When LaBiAl2O6 (R3) is calculated with PBEsol0, the calculated VBM–CBM gap is 5.06 eV.

We ran DFT-PBEsol on HfNi2Si4Ti (No. 6) (+2% axial strain along [100] at fixed cross-section) and found that its near-Fermi-level density of states (DOS, window half-width ≈ 0.2 eV) is 0.570 states/eV per atom.

When Al8Cu2PtRu (No. 21) (-1.5% equibiaxial strain in (001)) is calculated with DFT-PBEsol, the calculated VBM–CBM gap is 0.00 eV.

When a sheet of Bi2S3 (+6% uniaxial strain along the shortest lattice vector) is calculated with DFT (LDA), the conduction band minimum below the vacuum level is 5.87 eV.

When Ga2AlAs3 (P3m1) (+3% biaxial strain in the (0001) plane) is calculated with PBEsol+D3(BJ), the lowest zone-centre optic mode frequency (negative when imaginary) is 53.19 cm^-1.

We ran DFT-PBE on BaO6SrTa2 (No. 38) and found that its maximum first-shell bond length around oxygen is 2.114 Å.

We ran DFT-r2SCAN on a sheet of S8Sn3Zr (-2.4% in-plane biaxial strain) and found that its CBM effective mass is 0.34 mₑ.

We ran DFT-PBE on beta-AlLi (+3% axial strain in the [001] direction) (remark: without LO-TO splitting) and found that its highest optical phonon frequency at Γ is 357 cm^-1.

We ran DFT-PBE on BaO6SrZr2 (No. 123) (at 8 GPa) and found that its V/N is 14.2 Å³/atom.

We ran DFT-r2SCAN on C3NbTaW (No. 156) (-0.75% axial strain in the [0001] direction) (remark: doubtful: the k-mesh, or the interpolation on it, may be too coarse) and found that its near-Fermi-level density of states (DOS, window half-width ≈ 0.2 eV) is 0.385 states/eV per atom.

When Hg4SSe2Te (No. 6) is calculated with DFT-PBE, the heat of formation is -0.15 eV atom⁻¹.

We ran PET-OMAD-S (machine-learned potential) on MgZn5O6 (P-3m1) (-3% uniaxial strain along [11-20]) and found that its E(ε) − E(0) is 6.582 meV per atom and its uniaxial stress (tension positive) is -7.434 GPa.

When AlGaSe8V2 (No. 5) (+0.75% equibiaxial strain in (001)) is calculated with DFT-PBEsol, the maximum first-shell bond length around selenium is 2.429 Å and the strain component in the direction normal to (001) is -0.465 %.

When FeO6RuSr2 (No. 123) is calculated with DFT-r2SCAN, the near-Fermi-level density of states (DOS, window half-width ≈ 0.2 eV) is 0.217 states/eV per atom and the largest local magnetic moment (spin contribution) is 3.265 μ_B.

When C2InMgP2 (No. 25) is calculated with DFT-PBEsol (remark: doubtful), the near-Fermi-level density of states (DOS, window half-width ≈ 0.2 eV) is 0.288 states/eV per atom.

We ran BLYP on Mg4SSe2Te (Cm) and found that its heat of formation is -1.38 eV atom⁻¹.

When NdO5PbV2 (No. 123) is calculated with PET-OMat-S (machine-learned potential), the K0 is 115 GPa.

We ran HSE06@PBE on AlLaSe8Ta2 (No. 5) and found that its calculated VBM–CBM gap is 0.88 eV.

When zinc-blende AlAs (F-43m) (+6.75% shear strain between [110] and [001]) is calculated with GW (G0W0 from PBE), the calculated VBM–CBM gap is 1.64 eV. Measurements on unstrained AlAs (F-43m) find a band gap of 2.15 eV (300 K).

When MgO (+2.4% (001) biaxial strain, out-of-plane dimension fixed) is calculated with DFT-PBE (remark: without LO-TO splitting), the highest optical phonon frequency at Γ is 380 cm^-1. Measurements on unstrained MgO (rocksalt, Fm-3m) find a highest zone-centre phonon of 396 cm⁻¹ (single crystal, 300 K, infrared spectroscopic ellipsometry).

When AlC2V (No. 160) is calculated with PET-MAD-S 1.6 (machine-learned potential), the V/N is 11.8 Å³/atom.

We ran DFT (LDA) on MoN2Nb (No. 156) and found that its V/N is 12.1 Å³/atom.

We ran SevenNet-l3i5 (machine-learned potential) on ferroelectric LiNbO3 (initially R3c) and found that its heat of formation is -2.48 eV atom⁻¹. Measurements on LiNbO3 (R3c) find a formation enthalpy of -1342 kJ/mol (rhombohedral, powder, 298 K, oxide melt solution calorimetry with thermochemical cycle).

When Ag4CuIn2Ni (No. 25) is calculated with MACE-MPA-0 (machine-learned potential), the K0 is 89 GPa.